Computed values

SevenNet-0 (machine-learned potential) run on orthorhombic LiNi3Cu3Sn (space group Amm2), -1.6% biaxial strain in the (100) plane finished: V/N = 12.3 A^3/atom
PBEsol run on L11 NiCu, -3.6% biaxial strain in the (0001) plane, other dimensions held (remark: doubtful) finished: net spin moment = 0.00 Bohr magnetons per atom
PET-OMat-S (machine-learned potential) run on orthorhombic CsB2C6 (space group Amm2) finished: softest optical mode frequency at q = 0 (negative if unstable) = -48.58 cm⁻¹
r2SCAN run on CoV2Se4 (space group C2/m), +1% uniaxial strain along [100] finished: longest Co bond length in the first coordination shell = 2.465 Å, average transverse strain = -0.201 %
SCAN run on ThCr2Si2-type BaRu2As2, -2.25% biaxial strain in the (001) plane finished: V/N = 21.0 A^3/atom
PBE run on trigonal TaSiC2 (space group P3m1) finished: V/N = 12.4 A^3/atom
PBE run on orthorhombic ordered Si0.25Ge0.75O2 (space group Pmm2) finished: relative energy E_rel (reference: Immm ordering) = 3.246 meV/atom
r2SCAN run on defect chalcopyrite mercury selenogallate, +2% biaxial strain in the (001) plane finished: hole eff. mass (directional harmonic avg.) = 0.314 mₑ, elastic strain energy = 2.500 meV/atom, average in-plane normal stress (+ tensile, − compressive) = 0.804 GPa
PBE run on B2 rubidium chloride, +2% biaxial strain in the (111) plane finished: V/N = 32.7 A^3/atom [expt.: unstrained RbCl (Fm-3m): volume 35.60 Å³/atom (diffraction)]
HSE06@PBE run on rhombohedral bismuth oxide fluoride (space group R-3m) finished: calculated band-gap energy = 4.17 eV [expt.: BiOF (matlockite (PbFCl) type, P4/nmm): band gap 3.6 eV]
MACE-MPA-0 (machine-learned potential) run on cubic ordered InAs0.75P0.25 (space group P-43m) finished: K_0 = 57 GPa
MACE-MPA-0 (machine-learned potential) run on orthorhombic BaCaHf2O6 (space group Pmm2) finished: arithmetic mean of the Voigt and Reuss shear moduli = 72.28 GPa, Hill-averaged Young's modulus = 185.7 GPa, Poisson's ratio from the Hill-averaged bulk and shear moduli = 0.285, longitudinal sound speed in the polycrystalline material = 5.764 km/s, isotropic aggregate V_S = 3.162 km/s, θ_D from the mean sound velocity = 430.6 K